Relaxed structures from a DFT study of Ag on Ti's site in BaTiO3 (P4mm)

They can include metastable forms and reference structures, such as a clean host or a free molecule. Learned potentials proposed many of the starting structures, and made any amorphous part.

A periodic cell (1 Ag, 12 Ba, 36 O and 11 Ti atoms, charge -1, net moment 2 μB), relaxed in DD-RSH-CAM with forces of up to 0.22 eV/Å left:
60
Lattice="-3.972 -7.944 -4.1134 3.972 -7.944 4.1134 -7.944 3.972 4.1134" pbc="T T T"
Ti -6.005 -5.965 -2.185
O -1.984 -11.947 -1.99
O -1.991 -8.113 -2.007
O -5.988 -7.968 -2
O -7.954 -5.954 -2.001
O -4.129 -5.968 -1.998
Ba -3.989 -7.958 -0.054
Ba -3.977 -3.989 -0.062
Ba -7.982 -3.966 -0.04
O -2.02 -13.908 0.132
O -5.959 -9.93 0.139
O -1.982 -9.95 0.148
O -9.94 -6.009 0.12
O -5.978 -5.961 0.15
O -5.923 -2.002 0.113
O -1.997 -5.969 0.223
O -1.986 -1.983 0.156
Ti -2.029 -9.948 1.941
Ti -9.953 -6.004 1.923
Ti -5.987 -5.973 1.939
Ti -5.945 -2.013 1.912
Ti -2 -1.998 1.948
Ti -6.002 -9.939 1.958
Ti -2.027 -5.982 2.005
Ag -9.943 -1.997 2.037
O -5.948 -11.925 2.077
O -2.01 -11.902 2.112
O 1.994 -11.767 2.109
O -7.937 -9.936 2.08
O -3.945 -9.925 2.083
O 0.011 -9.9 2.094
O -5.952 -7.941 2.087
O -1.994 -7.948 2.13
O 1.996 -7.926 2.125
O -7.931 -5.999 2.104
O -3.973 -5.979 2.125
O 0.011 -5.969 2.115
O -5.935 -3.989 2.094
O -2 -3.982 2.131
O -7.795 -1.994 2.097
O -3.958 -2.006 2.112
O -0.012 -2.033 2.102
O -5.931 0.008 2.084
O -5.955 -9.941 4.018
Ba -7.971 -3.977 4.049
Ba -7.966 -0.014 4.049
Ba -7.94 -7.973 4.083
Ba -4.013 -7.974 4.084
Ba -0.01 -7.953 4.067
Ba -3.987 -3.976 4.072
Ba -0.022 -3.975 4.074
Ba -3.985 -0.015 4.061
O -1.99 -5.971 4.235
O -5.97 -5.922 4.233
O -5.962 -1.993 4.261
Ti -2.022 -5.977 6.049
Ti -6.005 -5.932 6.032
Ti -5.997 -1.995 6.051
O -3.935 -5.936 6.21
Ba -3.962 -3.96 8.197

A periodic cell (12 Ba, 36 O and 12 Ti atoms), relaxed in DD-RSH-CAM with forces of up to 0.17 eV/Å left:
60
Lattice="-3.972 -7.944 -4.1134 3.972 -7.944 4.1134 -7.944 3.972 4.1134" pbc="T T T"
Ti -6.023 -6.015 -2.164
O -1.962 -11.91 -1.993
O -3.926 -9.919 -2.004
O -5.935 -7.897 -1.999
O -1.962 -7.941 -1.997
O -7.896 -5.942 -1.998
O -3.918 -5.946 -2.001
O -1.962 -3.964 -2
Ba -3.992 -7.959 -0.043
Ba -7.965 -3.98 -0.032
Ba -3.995 -3.982 -0.044
O -1.976 -5.952 0.142
O -5.951 -5.948 0.141
O -5.948 -1.971 0.14
O -1.974 -1.98 0.142
O -1.98 -13.897 0.153
O -5.949 -9.922 0.16
O -1.982 -9.924 0.152
O -9.924 -5.953 0.151
Ti -2.05 -9.985 1.949
Ti -9.99 -5.952 1.941
Ti -6.02 -6.018 1.942
Ti -2.051 -6.009 1.938
Ti -9.99 -1.978 1.941
Ti -6.016 -2.03 1.938
Ti -2.045 -2.042 1.935
Ti -6.018 -9.994 1.951
O -5.933 -11.882 2.12
O -1.965 -11.865 2.119
O -7.888 -9.918 2.118
O -3.927 -9.91 2.116
O 0.051 -9.915 2.111
O -5.933 -7.885 2.121
O -1.965 -7.894 2.117
O 2.011 -7.934 2.118
O -7.894 -5.944 2.112
O -3.921 -5.936 2.111
O 0.054 -5.948 2.112
O -5.933 -3.915 2.112
O -1.962 -3.924 2.113
O -7.897 -1.972 2.11
O -3.919 -1.964 2.107
O -5.933 0.039 2.116
Ba -3.995 -7.952 4.078
Ba -0.021 -7.954 4.068
Ba -7.97 -7.949 4.076
Ba -7.963 -3.975 4.069
Ba -3.998 -3.976 4.071
Ba -0.02 -3.984 4.067
Ba -7.961 -0.008 4.072
Ba -3.996 -0.012 4.079
O -5.949 -9.923 4.26
O -5.95 -5.947 4.26
O -1.978 -5.949 4.262
O -5.947 -1.976 4.265
Ti -6.022 -5.955 6.054
Ti -2.045 -6 6.054
Ti -6.024 -1.985 6.057
O -3.922 -5.949 6.226
Ba -3.992 -3.971 8.187
